The (211) surface of Ga2VO4 [Imma] was studied in r²SCAN, where its work function equals 4.58 eV.
Within r²SCAN, BiCuOSe(101) surface [#129] is found to have a surface energy of 0.48 J/m^2.
Cd4ZnSe5 [#160] was studied in HSE, where its calculated lowest direct bandgap equals 1.52 eV, its calculated band gap with SOC equals 1.38 eV, its ρ equals 5.43 g cm⁻³ and its signed distance to the hull of all other phases (positive above) equals 16 meV per atom.
Hf3Pd12Zn [#123] was studied in r²SCAN, where its ρ equals 12.57 g cm⁻³, its signed distance to the hull of all other phases (positive above) equals -6 meV per atom, its atomization energy per atom equals 5.13 eV atom⁻¹ and its density of states at the Fermi energy equals 0.36 per eV per atom.
Measurements on Tm (hcp, P63/mmc) find a density of 9.3 g/cm³. Within r2SCAN+D4, hcp Tm [P63/mmc] (no spin) is found to have a ρ of 9.32 g cm⁻³ and a density of states at the Fermi energy of 1.602 per eV per atom.
As measured, PbClF (P4/nmm) has a volume of 20.32 Å³/atom (diffraction). matlockite (PbClF) [P4/nmm] was studied in r2SCAN+rVV10, where its volume equals 20.0 Å^3/atom.
Within r²SCAN, Sc3ZnGa2 [Cmcm] is found to have a bulk elastic modulus of 81 GPa.
Within r2SCAN+rVV10, Sr4Pt3Cu [Pmm2] is found to have a particle elongation (Gibbs–Wulff construction) of 1, a Wulff shape flatness of 1.35, a percentage area of the main crystallographic form in the equilibrium habit of 48 %, a Wulff-averaged surface energy of 0.764 J/m^2, a formation energy E_f of 5 nm NPs of -0.503 eV atom⁻¹ and a Wulff shape sphericity Ψ of 0.88.
layered LiCrO2 was studied in r2SCAN+U, where its particle elongation (Gibbs–Wulff construction) equals 1, its Wulff shape flatness equals 1.33, its Wulff-averaged surface energy equals 1.24 J/m^2, its formation energy E_f of 5 nm NPs equals -2.312 eV atom⁻¹ and its Wulff shape sphericity Ψ equals 0.831.
Within r²SCAN, MnAl2 [#123] is found to have a calculated bandgap of 0.00 eV.
As measured, NaF (Fm-3m) has a volume of 12.44 Å³/atom (303 K, diffraction). NaF [#216] was studied in r²SCAN, where its volume equals 16.2 Å^3/atom.
layered double perovskite La2CuSnO6 was studied in r²SCAN, where its volume equals 13.1 Å^3/atom.
Within r²SCAN, Hf3ZrC2 [#166] (rich: C) is found to have a surface energy of the most stable facet and termination in the C-rich limit of 1.93 J/m^2 and a WF of the most easily formed facet in its most stable termination at the carbon-rich chemical potential limit of 3.66 eV.
Zr2Ni7(011) surface [#12] (spin-unpolarized) was studied in r²SCAN, where its work function equals 4.21 eV.
BiZrO4 [P2/c] was studied in r²SCAN, where its formation energy per atom equals -2.34 eV atom⁻¹.
enargite-type Cu3PS4 was studied in r2SCAN, averaged at 300 K, over all directions, where its direction-averaged hole mass equals 1.05 m0.
An interstitial silver atom in SnGeTe2 [#6] was studied in the study of a defect (r2SCAN+rVV10, against HSE06's band edges), where its ΔEf of the defect at midgap under optimal growth conditions for its formation equals 1.33 eV and its formation energy of the interstitial with the Fermi level at midgap, referenced to the pure element equals 1.20 eV.
Pr3P2Se [P-3m1] was studied in r²SCAN, where its ρ equals 5.81 g cm⁻³, its signed distance to the hull of all other phases (positive above) equals -6 meV per atom and its density of states at the Fermi energy equals 0.22 per eV per atom.
Within r²SCAN, an interstitial phosphorus atom in Ti2GeSi3 [#59] is found to have a binding energy (BE) of one additional P atom of -4.05 eV, a volume occupied by a single inserted P atom of 27.2 Å³ and a change in total cell magnetisation on addition of one phosphorus atom of 0.00 μ_B.
TmAuAl2 [#63] was studied in r²SCAN, where its shear modulus G equals 65 GPa and its E-modulus equals 162 GPa.
In the lab, In6WO12 (R-3) shows a volume of 12.19 Å³/atom (diffraction). In6WO12 [#148] was studied in r2SCAN+rVV10, where its volume equals 12.2 Å^3/atom.
Within r²SCAN, GaSiO3 [#1] is found to have a ρ of 3.25 g cm⁻³, a signed distance to the hull of all other phases (positive above) of 113 meV per atom and an atomization energy per atom of 5.61 eV atom⁻¹.
Within the study of adsorption in HSE06 (starting from r2SCAN's structures), YHf2B6(0001) surface [#191] is found to have a ΔE_H* (HSE06) of -1.22 eV.
Nb3Co3C(100) surface [#227] was studied in r²SCAN, where its surface energy equals 2.82 J/m^2.